{"formula": "AuCd", "sg": "Cmcm, no. 63", "xc": "r²SCAN", "volume per atom [Å³/atom]": 19.4, "measured": "AuCd (Pm-3m): volume = 18.30 Å³/atom (diffraction)"}